crystal	symmetry	case	theory	remark	result	measured
SnSe₂	-	2D form	rev-vdW-DF2	-	VBM depth below vacuum 6.16 eV	-
ZnO	-	-	B3LYP	-	calculated band-gap energy 2.89 eV	band gap 3.3 eV (hexagonal)
WO₃	Cmcm, no. 63	-	DFT (r2SCAN)	-	CBM effective mass 0.38 m0	WO3 (P21/c): electron mass 0.9 m_e (298 K, approximate value)
PbGeCSi	R3m, no. 160	at 16 GPa	DFT (r2SCAN)	-	calculated band-gap energy 0.00 eV	-
HfSiO₄	F-43m, no. 216	(001) plane strained biaxially by -1.5%	DFT (PBE)	-	lowest optical-branch frequency at the BZ center (negative for an imaginary mode) -31.60 cm^-1; ⟨ε∞⟩ 2.234; long-wavelength index of refraction (isotropic average) 1.495; optical anisotropy Δn (ne − no) 0.017	unstrained HfSiO4 (phase not stated): electronic permittivity 3.8
SnGeTi₄O₁₂	C2, no. 5	-	LAK	-	calculated band-gap energy 4.24 eV	-
ScSiGeNbO₈	I-4m2, no. 119	-	SevenNet-l3i5 (machine-learned potential)	-	E_f -2.54 eV per atom	-
PbV₅Ge₆	P3m1, no. 156	-	DFT (PBE)	doubtful: the cell's symmetry or starting geometry may have kept it from a lower structure	density of states N(E) averaged over approximately EF ± 0.4 eV 0.955 states/eV per atom; spin polarization ratio near the Fermi energy 31.29 %; largest atomic spin magnetic moment 1.521 Bohr magnetons	-
alpha-Ge₃N₄	-	-	DFT (PBE)	-	average volume per atom 12.8 A^3/atom	-
CSi₃	R3m, no. 160	(0001) plane strained biaxially by -2.4%	optB86b-vdW	-	calculated band-gap energy 0.00 eV	-
CdP₄	P2₁/c, no. 14	-	DFT (r2SCAN)	-	shear modulus (VRH average) 32.40 GPa; E_Hill 83.19 GPa; Poisson's ratio from the Hill-averaged bulk and shear moduli 0.284; longitudinal wave velocity of the polycrystalline aggregate 5.320 km s⁻¹; transverse elastic wave velocity in the polycrystal 2.923 km s⁻¹	-
In₃GaP₃As	R3m, no. 160	(0001) plane strained biaxially by +1%	DFT (PBE)	-	elastic strain energy 1.977 meV per atom; avg. in-plane stress (+ = tension) 1.202 GPa	-
V₂O₅	I4/mmm, no. 139	-	PET-OMAD-S (machine-learned potential)	-	average volume per atom 15.2 A^3/atom	V2O5 (Pmmn): volume 12.80 Å³/atom (292 K, diffraction)
zinc-blende CuBr	-	-	PBE0	-	calculated minimum direct energy gap 2.890 eV	band gap 3.05 eV (zinc blende, 298 K)
Pb2TiSnO6	P4/mmm	-	DFT (PBE)	doubtful: it includes the strain energy of another functional's geometry	E_f -1.78 eV per atom	-
Pb₄SnSe₅	I4/mmm, no. 139	(001) plane strained biaxially by +0.8%	DFT (PBEsol)	-	elastic strain energy 1.531 meV per atom; avg. in-plane stress (+ = tension) 1.115 GPa	-